Computed values

Calculations on monoclinic niobium vanadium boride (NbV3B4) (Cm, No. 8) with PET-MAD-S 1.6 (machine-learned potential) yield a transverse acoustic velocity vT in polycrystalline form of 5.787 km/s and a Debye temperature ΘD from the average sound velocity of 889.4 K.

With DFT (PBEsol), we obtain for orthorhombic rubidium lithium iodide (Rb3Li2I5) (Immm, No. 71) a transverse acoustic velocity vT in polycrystalline form of 1.350 km/s and a Debye temperature ΘD from the average sound velocity of 134.6 K.

Calculations on hexagonal niobium molybdenum carbide (NbMoC2) (P-62m, No. 189) with r2SCAN meta-GGA yield a transverse acoustic velocity vT in polycrystalline form of 4.417 km/s and a Debye temperature ΘD from the average sound velocity of 660.6 K.

With SevenNet-l3i5 (machine-learned potential), we obtain for trigonal yttrium zinc iron oxide (YZnFeO6) (P312, No. 149) a transverse acoustic velocity vT in polycrystalline form of 2.740 km/s and a Debye temperature ΘD from the average sound velocity of 402.1 K.

With PET-MAD-S 1.6 (machine-learned potential), we obtain for orthorhombic Hf8InGaAl2N4 (Imm2, No. 44) a transverse acoustic velocity vT in polycrystalline form of 3.056 km/s and a Debye temperature ΘD from the average sound velocity of 399.2 K.

With r2SCAN meta-GGA, we obtain for V6CrOs3Ru2 (Immm) a transverse acoustic velocity vT in polycrystalline form of 3.288 km/s and a Debye temperature ΘD from the average sound velocity of 462.6 K.

Calculations on rhombohedral intermetallic LaY3Zn3Ga (R3m, No. 160) with r2SCAN meta-GGA yield a transverse acoustic velocity vT in polycrystalline form of 2.378 km/s and a Debye temperature ΘD from the average sound velocity of 274.3 K.

Calculations on tetragonal tantalum iridium ruthenium silicide (Ta2IrRu5Si4) (I4/mmm, No. 139) with MACE-MPA-0 (machine-learned potential) yield a transverse acoustic velocity vT in polycrystalline form of 2.853 km/s and a Debye temperature ΘD from the average sound velocity of 398.0 K.

With MACE-MPA-0 (machine-learned potential), we obtain for monoclinic intermetallic Ag8In2Ga (C2/m, No. 12) a transverse acoustic velocity vT in polycrystalline form of 1.378 km/s and a Debye temperature ΘD from the average sound velocity of 174.9 K.

With MACE-MPA-0 (machine-learned potential), we obtain for Ca2Pb2TeS3 (I4/mmm) a transverse acoustic velocity vT in polycrystalline form of 1.924 km/s and a Debye temperature ΘD from the average sound velocity of 211.8 K.

Calculations on orthorhombic scandium zinc cadmium silicide (Sc6ZnCd4Si) (Amm2, No. 38) with MACE-MPA-0 (machine-learned potential) yield a transverse acoustic velocity vT in polycrystalline form of 2.281 km/s and a Debye temperature ΘD from the average sound velocity of 275.8 K.

In the lab, TaNb (alloy, Im-3m) shows a Debye temperature of 260 K (calorimetric, low-temperature specific heat). Calculations on rhombohedral intermetallic TaNb (R-3m, No. 166) with MACE-MPA-0 (machine-learned potential) yield a transverse acoustic velocity vT in polycrystalline form of 2.243 km/s and a Debye temperature ΘD from the average sound velocity of 283.4 K.

With PET-MAD-S 1.6 (machine-learned potential), we obtain for Y3SnGe3 (Cmcm) a transverse acoustic velocity vT in polycrystalline form of 2.644 km/s and a Debye temperature ΘD from the average sound velocity of 305.5 K.

With PET-MAD-S 1.6 (machine-learned potential), we obtain for monoclinic intermetallic Y2Ag2MgGa2 (C2/m, No. 12) a transverse acoustic velocity vT in polycrystalline form of 2.266 km/s and a Debye temperature ΘD from the average sound velocity of 272.1 K.

Calculations on monoclinic Ba2Ca7Se3Te6 (Cm, No. 8) with PET-MAD-S 1.6 (machine-learned potential) yield a transverse acoustic velocity vT in polycrystalline form of 2.364 km/s and a Debye temperature ΘD from the average sound velocity of 244.3 K.

With PET-OMAD-S+D3(BJ) (machine-learned potential), we obtain for orthorhombic Ga5P2As3 (Imm2, No. 44) a transverse acoustic velocity vT in polycrystalline form of 2.859 km/s and a Debye temperature ΘD from the average sound velocity of 343.5 K.

Calculations on monoclinic CdZn3Se2Te2 (Cm, No. 8) with DFT (PBEsol) yield a transverse acoustic velocity vT in polycrystalline form of 1.959 km/s and a Debye temperature ΘD from the average sound velocity of 219.1 K.

Calculations on BeCdGe2As4 (I-4) with PET-MAD-S 1.6 (machine-learned potential) yield a transverse acoustic velocity vT in polycrystalline form of 2.662 km/s and a Debye temperature ΘD from the average sound velocity of 312.1 K.

With EAM (force field), we obtain for orthorhombic intermetallic CoCuAl12 (Cmmm, No. 65) a transverse acoustic velocity vT in polycrystalline form of 3.088 km/s and a Debye temperature ΘD from the average sound velocity of 410.1 K.

Calculations on rhombohedral Os4SiGe3 (R3, No. 146) with SevenNet-0 (machine-learned potential) yield a transverse acoustic velocity vT in polycrystalline form of 1.257 km/s and a Debye temperature ΘD from the average sound velocity of 174.5 K.

With DFT (PBEsol), we obtain for In5N2As2Sb (Cm) a transverse acoustic velocity vT in polycrystalline form of 2.059 km/s and a Debye temperature ΘD from the average sound velocity of 241.4 K.

With PET-OMat-S (machine-learned potential), we obtain for orthorhombic intermetallic FeRuCoNi (Fmmm, No. 69) a transverse acoustic velocity vT in polycrystalline form of 3.154 km/s and a Debye temperature ΘD from the average sound velocity of 457.9 K.

Calculations on tetragonal Mo10B4AsP (I422, No. 97) with PET-OMat-S (machine-learned potential) yield a transverse acoustic velocity vT in polycrystalline form of 3.403 km/s and a Debye temperature ΘD from the average sound velocity of 486.3 K.

Calculations on rhombohedral Zn3CdSTe3 (R3m, No. 160) with Stillinger-Weber (force field) yield a transverse acoustic velocity vT in polycrystalline form of 2.165 km/s and a Debye temperature ΘD from the average sound velocity of 239.4 K.